{"formula": "CdZn3O4", "sg": "R3m", "case": "+0.75% biaxial strain in the (0001) plane", "xc": "optB88-vdW", "calculated smallest direct gap [eV]": 0.261, "lab value": "CdZn3O4 (alloy, P63mc): band gap = 2.46 eV (film, near-band-edge luminescence)"}
{"formula": "SrAl2HfO6", "sg": "P4/mmm", "case": "at 2 GPa", "xc": "LDA+SOC", "calculated band gap [eV]": 2.1}
{"formula": "Ni1 O8 Sn1 Ta2", "sg": "C2/m, No. 12", "xc": "LDA", "volume [Å³ per atom]": 13}
{"formula": "Ti2Sn", "sg": "P63/mmc", "case": "at 5 GPa", "xc": "PBE", "calculated band gap [eV]": 0.0}
{"formula": "WMo3", "sg": "R-3m", "case": "-1.2% uniaxial strain along [1-100]", "xc": "PBE", "volume [Å³ per atom]": 16}
{"formula": "rutile SnO2", "sg": "P42/mnm", "case": "+0.8% biaxial strain in the (001) plane", "xc": "PBE", "hole mass (harmonic mean over directions) [m_e]": 1.488, "energy relative to the unstrained cell [meV/atom]": 1.302, "mean in-plane stress, positive in tension [GPa]": 2.032}
{"formula": "As1 Ga4 P3", "sg": "Amm2, No. 38", "case": "+1.5% uniaxial strain parallel to [100]", "xc": "HSE06@PBE", "calculated smallest direct gap [eV]": 2.006}
{"formula": "Ni2Ga", "sg": "P63/mmc", "xc": "MS2", "calculated band gap [eV]": 0.0}